Calculated properties

AlGa4As5 (Cm), +2% strain applied along the [010] axis | GGA-PBE | longest Al bond length in the first coordination shell: 2.501 Å | average Poisson strain: -0.465 %
face-centered cubic Co, (001)-plane biaxial strain: -1.2% | r2SCAN meta-GGA | total magnetic moment per atom: 1.84 Bohr magnetons per atom [experiment: unstrained Co (fcc, Fm-3m): saturation moment per atom = 1.8 μB]
SnGeSSe, sheet, +1% biaxial strain in its plane | LAK (remark: doubtful) | EA: 3.36 eV
Gd2EuO3 (Imm2), +4.5% uniaxial strain along [100] | r2SCAN meta-GGA (remark: doubtful: the cells may be in different spin or electronic states, so their differences needn't come from the stated change) | density of electronic states g(E) within roughly 0.4 eV on either side of the Fermi level: 0.780 states/eV per atom | maximum spin magnetic moment on a single atom: 6.861 Bohr magnetons
Al5InN6 (Cm), (100)-plane biaxial strain: +2.4% | r2SCAN meta-GGA | cell volume per atom: 11.5 Å³/atom
CoFeRhSi (F-43m) | DFT-LDA | total magnetic moment per atom: 1.04 Bohr magnetons per atom
PbCsBr3 (Pnma) | PET-OMAD-S+D3(BJ) (machine-learned potential) | cell volume per atom: 34.3 Å³/atom [experiment: volume = 39.66 Å³/atom (293 K, diffraction)]
Co2YKO6 (P4/mmm) | GGA-PBEsol | density ρ: 5.457 g/cm3 | mean distance to the closest neighbouring atom: 1.998 Å | a-axis lattice constant: 5.400 Å | cell length c: 3.568 Å | mean Y-site bond distance (CN = 12): 2.536 Å
SnSi3Se8 (Pmmm) | MACE-MPA-0 (machine-learned potential) | minimum optical phonon frequency ω_min at the Γ point (imaginary modes negative): -213.0 cm⁻¹
Ni4MnCo2Fe (P-4m2) | RPBE | density of electronic states g(E) within roughly 0.2 eV on either side of the Fermi level: 0.872 states/eV per atom | electron spin polarization in an energy window around EF: -49.28 % | maximum spin magnetic moment on a single atom: 3.318 Bohr magnetons
VMo2WS8 (Imm2), ε_biax = -3.6% in the (010) plane, all other strains zero | rev-vdW-DF2 | density of electronic states g(E) within roughly 0.4 eV on either side of the Fermi level: 0.293 states/eV per atom | ΔE vs. the undeformed cell: 42.37 meV atom⁻¹ | avg. in-plane stress (+ = tension): -11.38 GPa
MoSi2C3 (Imm2) | GGA-PBE | longest Si bond length in the first coordination shell: 1.907 Å